Calculated properties

CdGaSbTe (#160) (+1.5% (0001) biaxial strain) was studied in PBEsol (remark: without LO-TO splitting), where its highest optical phonon frequency at Γ equals 197 1/cm.
Bi2VSbO8 (I-4) was studied in r2SCAN (remark: without LO-TO splitting), where its highest optical phonon frequency at Γ equals 794 1/cm.
ordered AlAs0.5Sb0.5 (#115) was studied in r2SCAN (remark: without LO-TO splitting), where its highest optical phonon frequency at Γ equals 365 1/cm.
Within r2SCAN, B2NP (#160) (+4.5% (10-10) biaxial strain) (remark: without LO-TO splitting) is found to have a highest optical phonon frequency at Γ of 918 1/cm.
Within MEAM (force field), V5Ni (#10) (+1.5% (001) biaxial strain) (remark: without LO-TO splitting) is found to have a highest optical phonon frequency at Γ of 301 1/cm.
Mg2CdZn2S5 (#119) was studied in r2SCAN (remark: without LO-TO splitting), where its highest optical phonon frequency at Γ equals 396 1/cm.
wurtzite InSb (P63mc) (+1.5% uniaxial strain along [0001]) was studied in r2SCAN (remark: without LO-TO splitting), where its highest optical phonon frequency at Γ equals 174 1/cm. In the lab, unstrained InSb (zinc blende, F-43m) shows a highest zone-centre phonon of 180 cm⁻¹ (Raman spectroscopy).
RhSn2 (I4/mcm) was studied in r2SCAN (remark: without LO-TO splitting), where its highest optical phonon frequency at Γ equals 227 1/cm.
ordered Si0.5Sn0.5 (#186) (under 4 GPa) was studied in PBEsol (remark: without LO-TO splitting), where its highest optical phonon frequency at Γ equals 365 1/cm.
Within PBEsol, NbRhCo2 (#123) (remark: without LO-TO splitting) is found to have a highest optical phonon frequency at Γ of 253 1/cm.
In2AlP2As (#8) (under 0.5 GPa) was studied in SevenNet-0+D3(BJ) (machine-learned potential) (remark: without LO-TO splitting), where its highest optical phonon frequency at Γ equals 393 1/cm.
Within optB88-vdW, 1T-PtSe2 (#164) (+0.75% [11-20]/[0001] shear strain) (remark: without LO-TO splitting) is found to have a highest optical phonon frequency at Γ of 216 1/cm.
Within r2SCAN, RbSrMg4 (#216) (remark: without LO-TO splitting) is found to have a highest optical phonon frequency at Γ of 202 1/cm.
InGa2BSb3P (Cm) (on the lattice of InGa2BAs3P) was studied in r2SCAN (remark: without LO-TO splitting), where its highest optical phonon frequency at Γ equals 684 1/cm.
Within MACE-MPA-0 (machine-learned potential), ordered Mo2Si0.25Ge0.75 (#89) (remark: without LO-TO splitting) is found to have a highest optical phonon frequency at Γ of 287 1/cm.
Within HSE06, CaCoRuGe2 (I-4m2) (remark: without LO-TO splitting) is found to have a highest optical phonon frequency at Γ of 320 1/cm.
Within r2SCAN, CsAgBr2 (#129) (remark: without LO-TO splitting) is found to have a highest optical phonon frequency at Γ of 157 1/cm.
Within r2SCAN, InGa6As5Sb2 (Imm2) (-2% biaxial strain in the (001) plane) (remark: without LO-TO splitting) is found to have a highest optical phonon frequency at Γ of 275 1/cm.
W3Cr5 (P4/mmm) was studied in r2SCAN (remark: without LO-TO splitting), where its highest optical phonon frequency at Γ equals 343 1/cm.
Ca2Rh3As (#166) was studied in HSE12s (remark: without LO-TO splitting), where its highest optical phonon frequency at Γ equals 270 1/cm.
Mg3SnO (#221) (at the lattice parameters of Mg3GeO) was studied in WC (remark: without LO-TO splitting), where its highest optical phonon frequency at Γ equals 417 1/cm.
Within PBEsol, Cs2Li2SnO4 (#12) (remark: without LO-TO splitting) is found to have a highest optical phonon frequency at Γ of 623 1/cm.
Within r2SCAN, AgTeO (#1) ((001) biaxial strain, ε_∥ = -3%, ε_⊥ = 0) (remark: without LO-TO splitting) is found to have a highest optical phonon frequency at Γ of 656 1/cm.
Within HSE06, Cs2ThPbSeS3 (#6) (remark: without LO-TO splitting) is found to have a highest optical phonon frequency at Γ of 275 1/cm.